{"formula": "URhPtGaGe", "sg": "P4/nmm", "xc": "r2SCAN", "atomic volume [Å3/atom]": 18.2}
{"formula": "Er5Rh2Zn2", "sg": "I4/mmm", "xc": "r2SCAN", "atomic volume [Å3/atom]": 21.8}
{"formula": "KIO3", "sg": "R3c", "xc": "r2SCAN", "atomic volume [Å3/atom]": 17.8, "lab value": "KIO3 (P1): volume = 17.78 Å³/atom (diffraction)"}
{"formula": "LiCuO2", "sg": "C2/m", "xc": "HSE06", "calculated energy gap [eV]": 2.41}
{"formula": "KOH·H2O", "sg": "P21", "xc": "HSE06+D3", "ΔH_f [eV/atom]": -1.32, "lab value": "KOH(H2O) (phase not stated): formation enthalpy = -179 kcal/mol (298.15 K)"}
{"formula": "Cs2BaEuI6", "sg": "R3", "xc": "PBE", "ΔH_f [eV/atom]": -1.67}
{"formula": "Cs2AgYCl6", "sg": "Fm-3m", "xc": "r2SCAN+rVV10", "D_calc [g/cm³]": 3.74, "energy relative to competing phases [meV atom⁻¹]": -17, "cohesive energy per atom [eV/atom]": 3.93}
{"formula": "Be(N3)2", "sg": "I-42d", "xc": "r2SCAN", "D_calc [g/cm³]": 0.80, "energy relative to competing phases [meV atom⁻¹]": 482, "cohesive energy per atom [eV/atom]": 4.47}
{"formula": "IrAsTe2Cl", "sg": "P21", "xc": "r2SCAN+D4", "magnetic moment per atom [μB per atom]": 0.00}
{"formula": "CaPoO3", "sg": "P6_3", "xc": "r2SCAN", "atomic volume [Å3/atom]": 19.0}
{"formula": "PbLuCuS3", "sg": "Cmcm", "xc": "r2SCAN+rVV10", "ΔH_f [eV/atom]": -1.29}
{"formula": "Ni5Zr3Te6", "sg": "Cm", "xc": "r2SCAN+rVV10", "atomic volume [Å3/atom]": 22.5}